Task: estimate the r²SCAN result for alpha-cobalt (No. 194) (remark: doubtful: the result may have an error that comes from the set-up or the analysis).
Answer: softest optical mode frequency at q = 0 (negative if unstable) -261.4 cm-1

Q: What does PBEsol give for cubic ordered Cs0.5Li0.5TaO3 (No. 225) (under an applied pressure of 2.5 GPa)?
A: The GH is 124.9 GPa, the polycrystalline Young's modulus (Hill) is 313.3 GPa, the elastic tensor component C11 is 447.4 GPa, the elastic tensor component C12 is 94.93 GPa and the elastic tensor component C44 is 98.88 GPa.

Q: What does HSE06@PBE give for zinc(II) selenide (biaxially strained by +3% in the (001) plane, cell otherwise fixed)?
A: The calculated energy band gap is 2.03 eV.
As measured, ZnSe (F-43m) has a band gap of 2.7 eV (p-type).

Task: estimate the PBE result for trigonal Co3ZnSi5 (cobalt zinc silicide) (No. 156).
Answer: cell volume per atom 13.2 Å³ per atom

Task: estimate the LAK result for dolomite-type SrB2SnO6.
Answer: cell volume per atom 12.1 Å³ per atom
In the lab, it shows a volume of 11.82 Å³/atom (diffraction).

Q: What does PBE give for a 2D sheet of GeSSe (using the SnSSe cell parameters)?
A: The calculated min. direct gap is 0.651 eV.

Task: estimate the PBE+U result for rhombohedral silver cobalt oxide (No. 166).
Answer: softest optical mode frequency at q = 0 (negative if unstable) -53.05 cm-1

Q: What does LDA give for cubic intermetallic ZrZn3 (No. 221) (using the TiZn3 cell parameters)?
A: The elastic tensor component C44 is 117.3 GPa, the Poisson's ratio from the Hill-averaged bulk and shear moduli is 0.326, the longitudinal wave speed cL in a polycrystal is 5.936 km s⁻¹, the S-wave velocity of the polycrystalline material is 3.017 km s⁻¹ and the elastic-constant Debye temperature TD is 419.1 K.

Task: estimate the PBE result for PbTiO3 (I4/mcm) (at 12 GPa).
Answer: volumetric change -5.927 %

Q: What does PBE0 give for CuAu-I ordered In0.5Ga0.5As?
A: The calculated energy band gap is 1.01 eV.
When In0.5Ga0.5As (alloy, F-43m) is measured, the band gap is 0.72 eV (polycrystal, 300 K, direct, n = 5e16 to 2.5e18 cm-3, photoconductivity).

Q: What does PBE give for monoclinic lithium metaborate (No. 14) (under an applied pressure of 6 GPa)?
A: The calculated min. direct gap is 6.046 eV.
Measurements on LiBO2 (P21/c) at ambient pressure find an optical gap of 7.56 eV (vacuum-UV transmission cutoff).

Q: What does PBE give for tetragonal tungsten triselenide (No. 130) (remark: doubtful)?
A: The cell volume per atom is 32.8 Å³ per atom.

Q: What does MACE-MPA-0 (machine-learned potential) give for orthorhombic Sr4BiSb (strontium bismuth antimonide) (No. 63)?
A: The bulk modulus B0 is 27 GPa.

Q: What does r2SCAN+rVV10 give for monoclinic HfSnS4 (hafnium tin sulfide) (No. 10) (+3% biaxial strain parallel to (100)) (remark: without LO-TO splitting)?
A: The highest-frequency Γ mode without LO–TO splitting is 320 cm-1.

Task: estimate the r²SCAN result for AuGaTe2 (P-3m1).
Answer: density of states N(E) averaged over approximately EF ± 0.2 eV 0.430 states/eV per atom and Fermi-surface average of vF 7.350 10⁵ m/s

Task: estimate the PBE result for trigonal ZrGeSi2O8 (No. 143) (under an applied pressure of 4 GPa).
Answer: cell volume per atom 17.2 Å³ per atom